Calculations on orthorhombic MoReTe4 in Pmmn with TM yield a DOS near EF (about ±0.4 eV) of 0.388 states/eV per atom.
With DFT-LDA, we obtain for hexagonal Sc3SnN2 in P6_3/mmc a DOS near EF (about ±0.4 eV) of 0.240 states/eV per atom.
Calculations on trigonal Ta2Ni12Si7 in P-3 with mBEEF yield a DOS near EF (about ±0.4 eV) of 0.555 states/eV per atom.
Calculations on trigonal InSb4Te7 in P-3m1 (-0.8% biaxial strain in the (0001) plane) with r2SCAN+D3(BJ) yield a DOS near EF (about ±0.4 eV) of 0.226 states/eV per atom, a strain-induced change in total energy of 0.813 meV/atom and a mean in-plane normal stress in the tension-positive convention of -0.577 GPa.
Calculations on trigonal Hf3ZrIn2C2 in P-3m1 with r2SCAN meta-GGA yield a DOS near EF (about ±0.4 eV) of 0.275 states/eV per atom.
Calculations on Zr2CrMnCo2 in Cmcm (-3% biaxial strain in the (100) plane) with HSEsol yield a DOS near EF (about ±0.4 eV) of 0.489 states/eV per atom, a spin polarization near the Fermi level of -12.22 % and a largest single-site spin moment (m_max) of 2.846 μ_B.
With r2SCAN+SOC, we obtain for orthorhombic ZrRu6Si5 in Cmmm a DOS near EF (about ±0.4 eV) of 0.269 states/eV per atom.
With r2SCAN+D3(BJ)+SOC, we obtain for NbWS3Se in P3m1 a DOS near EF (about ±0.4 eV) of 0.373 states/eV per atom.
With r2SCAN+D3(BJ)-ATM, we obtain for W3VS6Se2 in P3m1 (at 1 GPa) a DOS near EF (about ±0.4 eV) of 0.089 states/eV per atom, a spin polarization near the Fermi level of -50.38 % and a largest single-site spin moment (m_max) of 0.880 μ_B.
With optPBE-vdW, we obtain for cubic ScCu7O12 in Im-3 a DOS near EF (about ±0.4 eV) of 0.415 states/eV per atom.
With DFT-LDA, we obtain for cubic Cu6MnO8 in Fm-3m a DOS near EF (about ±0.4 eV) of 0.611 states/eV per atom, a spin polarization near the Fermi level of -0.35 % and a largest single-site spin moment (m_max) of 2.518 μ_B.
Calculations on orthorhombic V3MoC4 in Imma with DFT-LDA yield a DOS near EF (about ±0.4 eV) of 0.583 states/eV per atom.
With HSE06 hybrid DFT, we obtain for tetragonal TiMoIrO9 in P4mm (remark: doubtful: the cell isn't fully relaxed) a DOS near EF (about ±0.4 eV) of 0.131 states/eV per atom and a largest single-site spin moment (m_max) of 0.851 μ_B.
Calculations on orthorhombic Sc8Ru6CoRh in Cmmm (+1.5% uniaxial strain along [010]) with DFT (PBEsol) yield a DOS near EF (about ±0.4 eV) of 0.788 states/eV per atom, a strain-induced change in total energy of 2.412 meV/atom and a uniaxial stress σ (positive in tension) of 3.126 GPa.
Calculations on hexagonal MoWN2 in P-6m2 with SCAN yield a DOS near EF (about ±0.4 eV) of 0.544 states/eV per atom.
With TM, we obtain for orthorhombic PbMn2N3 in Cmcm a DOS near EF (about ±0.4 eV) of 0.607 states/eV per atom.
Calculations on orthorhombic In7AlSb8 in Pmm2 (-4.5% uniaxial strain along [001]) with vdW-DF-cx (remark: doubtful: the cells may differ in a second way, such as a distortion that only some of them made, so their differences needn't come from the stated change) yield a DOS near EF (about ±0.4 eV) of 0.410 states/eV per atom.
Calculations on rhombohedral Ba3Cr2O8 in R-3m (+2.25% biaxial strain in the (10-10) plane) with DFT-LDA yield a DOS near EF (about ±0.4 eV) of 0.404 states/eV per atom, a spin polarization near the Fermi level of 92.29 %, a largest single-site spin moment (m_max) of 0.840 μ_B, a strain-induced change in total energy of 6.846 meV/atom and a mean in-plane normal stress in the tension-positive convention of 3.117 GPa.
With r2SCAN meta-GGA, we obtain for rhombohedral Cd7S5SeTe in R3m a DOS near EF (about ±0.4 eV) of 0.092 states/eV per atom.
With r2SCAN meta-GGA, we obtain for trigonal PdNi6Au3Sn2 in P-3m1 a DOS near EF (about ±0.4 eV) of 0.733 states/eV per atom.
With TASK, we obtain for ζ-CoZn13 a DOS near EF (about ±0.4 eV) of 0.194 states/eV per atom.
Calculations on tetragonal MnFe11Pt4Pd2Ni2 in I4mm with BEEF-vdW yield a DOS near EF (about ±0.4 eV) of 0.928 states/eV per atom, a spin polarization near the Fermi level of -29.46 % and a largest single-site spin moment (m_max) of 2.918 μ_B.
Calculations on rhombohedral Ca4Ni4Si3Ge in R3 (+4.5% biaxial strain in the (0001) plane, other dimensions held) with OFR2 yield a DOS near EF (about ±0.4 eV) of 0.421 states/eV per atom.
With HSE06 hybrid DFT, we obtain for orthorhombic RuPd3Ir2Si3 in Ima2 a DOS near EF (about ±0.4 eV) of 0.455 states/eV per atom.
Calculations on monoclinic Ba3Sr3Ir3Al2Ga in Cm (-0.8% uniaxial strain along [010]) with r2SCAN+D3(BJ)-ATM+SOC yield a DOS near EF (about ±0.4 eV) of 0.761 states/eV per atom.
With rev-vdW-DF2, we obtain for monoclinic Sr2VNbO6 in C2/m (spins ferromagnetic) a DOS near EF (about ±0.4 eV) of 0.354 states/eV per atom.
With DFT (PBEsol), we obtain for orthorhombic BaCaMg4Bi4 in Cmme (on the lattice of BaCaMg4Sb4) a DOS near EF (about ±0.4 eV) of 0.157 states/eV per atom.
With r2SCAN meta-GGA, we obtain for monoclinic Ta2Zr2S6TeSe in Cm (on the lattice of Ta2Pt2S6TeSe) a DOS near EF (about ±0.4 eV) of 0.369 states/eV per atom.
Calculations on monoclinic Ti4Pt2In5 in P2/m (on the lattice of Hf4Pt2In5) with r2SCAN meta-GGA yield a DOS near EF (about ±0.4 eV) of 0.772 states/eV per atom.
Calculations on Heusler HfCo2Ga with PBEsol+SOC yield a DOS near EF (about ±0.4 eV) of 0.581 states/eV per atom, a largest single-site spin moment (m_max) of 0.528 μ_B and a highest atom-resolved orbital moment mL in absolute value of 0.015 μ_B.
Calculations on NpB2C in R-3m with DFT-LDA yield a DOS near EF (about ±0.4 eV) of 1.294 states/eV per atom, a spin polarization near the Fermi level of 63.00 % and a largest single-site spin moment (m_max) of 2.696 μ_B. Experiment gives NpB2C (R-3m) an ordered moment of 0.3 μB (for Np, 4 K, 237Np Mössbauer spectroscopy).
With HSE06 hybrid DFT, we obtain for cubic PuTl3 in Pm-3m (+1.5% biaxial strain in the (111) plane) a DOS near EF (about ±0.4 eV) of 0.629 states/eV per atom, a largest single-site spin moment (m_max) of 5.517 μ_B, a strain-induced change in total energy of -96.79 meV/atom and a mean in-plane normal stress in the tension-positive convention of 0.402 GPa.